When K<sub>2</sub>NbRuO<sub>6</sub> [#123] is calculated with r2SCAN meta-GGA, the total magnetic moment per atom is 0.3 μB/atom. We ran r2SCAN meta-GGA on IrNi<sub>5</sub> [#65] (-2.25% biaxial strain in the (010) plane) and found that its near-Fermi-level density of states (DOS, window half-width ≈ 0.2 eV) is 1.111 states/eV per atom, its spin polarization near the Fermi level is -67.64 %, its largest local magnetic moment (spin contribution) is 0.844 Bohr magnetons, its energy difference ΔE with respect to the unstrained lattice is 11.12 meV per atom and its average in-plane normal stress (+ tensile, − compressive) is -7.592 GPa. When Ti<sub>2</sub>FeIr<sub>2</sub>PdAl<sub>2</sub> [#115] (+1% biaxial strain in the (001) plane) is calculated with PBEsol+DMFT, the computed band gap is 0.0 eV. As measured, unstrained Ba2ZrTiO6 (alloy, Pm-3m) has a band gap of 3.3 eV (diffuse reflectance). When Ba<sub>2</sub>ZrTiO<sub>6</sub> [#225] (-0.75% uniaxial strain along [111]) is calculated with TM, the computed band gap is 2.4 eV. When Pb<sub>3</sub>Ge<sub>2</sub>S<sub>2</sub>Se<sub>3</sub> [#160] is calculated with DFT (PBEsol), the ΔE<sub>f</sub> is -0.4 eV/atom. When Ba2Ga2O5 [C2/m] is calculated with AM05 (remark: doubtful), the hole effective mass m<sub>h</sub>* harmonically averaged over directions is 1.308 m0. When Sc2AuAg [P4/mmm] is calculated with HSE06 hybrid DFT, the computed band gap is 0.0 eV. We ran DFT (PBEsol) on MgMoPd6 [P4/mmm] and found that its compression modulus is 187 GPa. When Cd2Si2P3As [C2] is calculated with HSE06 hybrid DFT, the atomic volume is 22 Å^3/atom. We ran r2SCAN meta-GGA on TiPtCuAl [#216] (on the lattice of TiNiCuAl) (remark: doubtful) and found that its EPC constant λ is 0.274 and its electron mean free path λ (300 K) is 4.952 nm. When Al<sub>8</sub>P<sub>5</sub>Sb<sub>3</sub> [#6] (+2.25% biaxial strain in the (010) plane) is calculated with HSE06 hybrid DFT, the lattice constant a is 6.773 Å, the cell parameter along the b axis is 3.985 Å, the unit-cell parameter c is 14.36 Å, the ρ<sub>calc</sub> is 3.154 g/cm³, the mean distance to the closest neighbouring atom is 2.455 Å and the min. Sb–1NN distance is 2.604 Å. When LuMo5 [P4/mmm] (+0.5% uniaxial strain along [100]) is calculated with HSE06 hybrid DFT, the computed band gap is 0.0 eV. When CaZn<sub>2</sub>GaSi [#119] is calculated with HSE06 hybrid DFT, the atomic volume is 19 Å^3/atom. We ran AM05 on ZnPtAs [F-43m] and found that its atomic volume is 17 Å^3/atom. We ran SG4 on WNbZrSnS8 [P-1] and found that its ΔE<sub>f</sub> is -0.8 eV/atom. We ran DFT-LDA on Pd<sub>2</sub>AuSbSn [#156] and found that its near-Fermi-level density of states (DOS, window half-width ≈ 0.2 eV) is 0.412 states/eV per atom. When Pt<sub>2</sub>NiSi<sub>6</sub> [#164] is calculated with AM05, the ΔE<sub>f</sub> is -0.5 eV/atom. When Al<sub>4</sub>NPAs<sub>2</sub> [#115] is calculated with PET-OMAD-S (machine-learned potential), the C44 is 55.87 GPa, the ν<sub>VRH</sub> is 0.285, the Vickers hardness predicted by an empirical model is 6.710 GPa, the longitudinal acoustic velocity (polycrystalline average) is 6.575 km s⁻¹, the polycrystalline shear wave velocity is 3.605 km s⁻¹ and the Debye temperature from elastic constants is 453.4 K. When RbScZnBrCl<sub>5</sub> [#1] is calculated with HSE06 hybrid DFT, the ρ<sub>calc</sub> is 2.720 g/cm³, the mean distance to the closest neighbouring atom is 2.590 Å, the lattice constant a is 6.482 Å, the cell parameter along the b axis is 6.577 Å, the unit-cell parameter c is 7.451 Å and the Br–neighbour distance averaged over the 2 closest atoms is 2.639 Å. We ran DFT (PBEsol) on Ca2Ge2Te3Se [Pm] and found that its atomic volume is 28 Å^3/atom. We ran DFT (PBEsol) on Re4S4Te3Se [R3m] and found that its frequency of the lowest Γ-point optical mode (negative values denote imaginary frequencies) is 86.77 cm^-1. When InGaB<sub>2</sub>Sb<sub>4</sub> [#38] is calculated with HISS (remark: without LO-TO splitting), the maximum zone-center phonon frequency (no LO-TO splitting) is 554 cm^-1. In experiments on WS2 (R3m), the volume is 17.74 Å³/atom (diffraction). When 3R-WS2 [R3m] is calculated with DFT-LDA, the atomic volume is 17 Å^3/atom. We ran PET-MAD-S 1.6 (machine-learned potential) on BaWF6 [P312] and found that its frequency of the lowest Γ-point optical mode (negative values denote imaginary frequencies) is -29.13 cm^-1.